Calculations on SnCd2S3 [Pmmn] (on the lattice of Pb2SnS3) with HSE (remark: doubtful: a control may not isolate what it is meant to, or may not be quite as described) yield a calculated band gap E_g of 1.01 eV.
With GGA-PBEsol, we obtain for Ag2V3TiZr6 [Cmcm] (remark: not the ground state) a mean atomic volume of 18.4 Å³/atom.
With r²SCAN, we obtain for C2N4O4S3 [C2/c] a calculated min. direct gap of 1.942 eV.
With HSE, we obtain for ordered Cs0.5Rb0.5CaBi [P4mm] (remark: doubtful: it includes the strain energy of another functional's geometry) a ΔH_f of -0.82 eV atom⁻¹.
With HSE, we obtain for TlNO2 [P3121] (+2.4% biaxial strain in the (0001) plane) a calculated band gap E_g of 3.34 eV.
Calculations on W2MoSe4Te2 [P3m1] (+0.75% biaxial strain in the (0001) plane) with rev-vdW-DF2 yield a directional harmonic mean hole mass ⟨1/m_h*⟩⁻¹ of 0.890 mₑ, an E_strained − E_unstrained of 1.435 meV/atom and a ⟨σ_∥⟩ (tension positive) of 1.407 GPa.
With HSE, we obtain for Ta2Pb2BaO8 [R3m] a calculated band gap E_g of 4.94 eV.
Calculations on Li4HF3 [Pm-3m] (-1.5% uniaxial strain along [111]) with rSCAN yield a directional harmonic mean hole mass ⟨1/m_h*⟩⁻¹ of 2.126 mₑ.
With HSE, we obtain for RuMnCaSi2 [I-4m2] (spins up-up-down) a magnetic moment per atom of 0.18 μ_B/atom.
Calculations on ordered Ba0.5Sr0.5CoRh2In4 [P2/m] with GGA-PBEsol (remark: without LO-TO splitting) yield a highest optical phonon frequency at Γ of 213 1/cm.
Calculations on PbNiLi2O4 [P2/m] with BEEF-vdW yield a magnetic moment per atom of 0.25 μ_B/atom.
Calculations on Ag2PtTi [P21/m] with HSE12s yield a DOS near E_F (about ±0.2 eV) of 0.349 states/eV per atom.
Calculations on CaI2 [Pnma] with MGGAC yield a directional harmonic mean hole mass ⟨1/m_h*⟩⁻¹ of 0.999 mₑ.
With GGA-PBEsol, we obtain for Ta6Ti2Zr [C2/m] a mean atomic volume of 17.8 Å³/atom.
With GGA-PBEsol, we obtain for BaAgCl6 [R-3m] a ΔH_f of -1.07 eV atom⁻¹.
Calculations on Sr3Sb2O8 [R-3m] (+2% biaxial strain in the (0001) plane, other dimensions held) with r²SCAN yield a calculated min. direct gap of 3.262 eV.
Calculations on BiCsTe2 [R3m] with PET-MAD-S 1.6 (machine-learned potential) yield a ΔH_f of -0.75 eV atom⁻¹.
Calculations on SnGa4Sb2Se [I-42m] with r²SCAN (remark: doubtful: the gap is so narrow that the bands may be inverted) yield a m_e* of 0.02 mₑ.
With r²SCAN, we obtain for MnSi [Pm-3m] a mean atomic volume of 10.6 Å³/atom. In experiments on MnSi (P213), the volume is 11.82 Å³/atom (diffraction).
Calculations on ε-Co3N with HSEsol yield a magnetic moment per atom of 1.00 μ_B/atom.
With r²SCAN+D3(BJ), we obtain for MoF6 [P-31m] (at 2 GPa) (remark: doubtful: two programs disagree under rev-vdW-DF2) a mean atomic volume of 12.4 Å³/atom. Experiment gives MoF6 (Pnma) at ambient pressure a volume of 14.21 Å³/atom (diffraction).
Calculations on ordered Hf0.5Ti0.5CoGe2 [P4mm] with MACE-MPA-0 (machine-learned potential) (remark: without LO-TO splitting) yield a highest optical phonon frequency at Γ of 281 1/cm.
Calculations on GdCsSeS [P2/m] with LDA+U+SOC yield a magnetic moment per atom of 1.74 μ_B/atom.
Calculations on NbSi4C5 [R3m] with GGA-PBEsol yield a ΔH_f of -0.09 eV atom⁻¹.